Calculated properties

| Compound | Space group | Case | Functional | Result | measured |
|---|---|---|---|---|---|
| Ge2SeS | Pmc21 | temperature: 900, bands: hse06, carriers: electrons, doping: 19 | phonons at Γ and the response to a field (r2SCAN) | static permittivity, as AMSET was given it 16.1; polar phonon's effective energy 28 meV | - |
| CuPd3O4 | Pnnm | - | Meep, on r2SCAN+U with the gap of HSE06 | wire-grid extinction ratio at 365 nm 20.9 dB; wire-grid transmittance at 365 nm 70 % | - |
| lanthanum borate (LaBO3) | P21/m | - | a learned potential, at 300 K with vibrations, on a structure that the potential relaxed and DFT didn't | volume at 300 K with vibrations by a learned potential 12.85 Å³ per atom | LaBO3 (Pnma): volume = 12.39 Å³/atom (296 K, diffraction) |
| LuTaO4 | P2/c | - | HSE06 | energy of formation -3.35 eV/atom | - |
| CsRbTi4V6O24 | R-3 | temperature: 300 | r2SCAN+U | lattice thermal conductivity along c at 300 K by the Boltzmann equation in r2SCAN+U 1.49 W/(m K) | - |
| Tl2InGaTe4 | P42/mcm | - | Boltzmann equation in r2SCAN+rVV10 | share of the lattice thermal conductivity that is tunnelling between modes at 300 K by the Boltzmann equation in r2SCAN 16.31 %; ratio of the best direction's lattice thermal conductivity to the worst's at 300 K by the Boltzmann equation in r2SCAN 3.70; lattice thermal conductivity in its worst direction at 300 K by the Boltzmann equation in r2SCAN 0.29 W/(m K); mean width of the phonons, as a share of their frequency, at 300 K by the Boltzmann equation in r2SCAN 7.37 %; mean lattice thermal conductivity at 300 K by the Boltzmann equation in r2SCAN 0.55 W/(m K) | - |
| Re2OsC | P63/mmc | - | PBEsol | shear modulus 223 GPa; Young's modulus 567 GPa | - |
| Y3Ni2B6 | Immm | - | PBEsol with the coupling to phonons | Sommerfeld coefficient γ 13.70 mJ/(mol K²) | - |
| Ga2AlAs3 | P3m1 | - | HSEsol | calculated least direct gap 1.67 eV; calculated band gap with spin-orbit coupling 1.56 eV; density 4.84 g/cm³; energy above competing phases 2 meV/atom | - |
| Ba4Cu4Sn19 | I-43m | - | r2SCAN+rVV10 | volume 29.5 Å³/atom | - |
| Ti4NbCN4 | P63/mmc | - | r2SCAN with the coupling to phonons | Sommerfeld coefficient γ in r2SCAN 14.83 mJ/(mol K²) | - |
| Ba3Al2Ge4 | P31m | - | r²SCAN | net moment 0.00 μB/atom | - |
| LaMg2Bi2 | P-3m1 | - | r2SCAN+rVV10 | spin polarisation of the current, negative for the minority spin 0.00 %; root-mean-square Fermi velocity 4.96 10⁵ m/s; lowest plasma frequency of any direction 1.14 eV; resistivity times mean free path 24.7 10⁻¹⁶ Ω m²; resistivity times mean free path, along the best axis 17.4 10⁻¹⁶ Ω m²; resistivity times mean free path, along the worst axis 164.6 10⁻¹⁶ Ω m² | - |
| β-Mg3As2 | P-3m1 | carriers: holes | PBEsol, with HSE06's band energies | acoustic phonons' share of the holes' resistance, to the nearest 5% 5 %; holes' density-of-states mass on HSE06's bands 0.51 mₑ | - |
| YIn11N12 | P3m1 | - | HSE06 | complexity factor of the electrons in HSE06 0.7; electron mass in HSE06, in the lightest direction 0.10 mₑ; electron mass in HSE06, in the heaviest direction 0.13 mₑ; least vertical distance from the electrons' band to the next, near its edge, in HSE06 0.58 eV; assured complexity factor of the electrons in HSE06 0.7; assured density-of-states mass of the electrons in HSE06 0.09 mₑ | - |
| Al2VO5 | C2/c | - | r²SCAN | largest atomic moment 0.78 μB; magnetisation 0.00 T; lead of parallel spins over the best other order -3 meV per magnetic atom | - |
| Mn3Al2Si4 | I4/mmm | - | r2SCAN+rVV10 | density 5.21 g/cm³; energy above competing phases 16 meV/atom; cohesive energy 4.43 eV/atom; states at Fermi level 0.07 per eV per atom | - |
| Ti2N2F | I4/mmm | double counting: fixed, bands: r2scan, kelvin: 600, wavelength: 633 | r2SCAN+DMFT at 600 K with no U on the anions and a fixed double counting | paramagnet's gap in DMFT's optics 0.0 eV; reflectance at 633 nm by DMFT 18 %; absorption coefficient at 633 nm by DMFT 18.3 per μm; weight of the conductivity under 0.5 eV by DMFT, as a share of the bands' 89 %; solar absorptance of a metal's flat surface by DMFT 64 %; daylight transmittance of a metal's 10 nm film by DMFT 74 % | - |
| Sr2AuTe | R-3m | (10-14) surface | r2SCAN+rVV10 | work function 2.73 eV | - |
| Cu2CdP8 | P1 | - | r2SCAN+rVV10 | volume 18.3 Å³/atom | - |
| LuBiCl6 | C2 | - | Meep, on r2SCAN with the gap of HSE06 | wire-grid extinction ratio at 193 nm 42.0 dB; wire-grid transmittance at 193 nm 29 % | - |
| Dy6Ga3Sn7 | P-6 | - | phonons alone in r2SCAN, at 300 K | mean free path of electrons at 300 K in r2SCAN 11.0 nm | - |
| BaSr2Ta2Si2N8 | Pca21 | - | r²SCAN | energy of formation -1.35 eV/atom | - |
| Ni5Al6O14 | Cmmm | - | r²SCAN | energy of formation -2.44 eV/atom | - |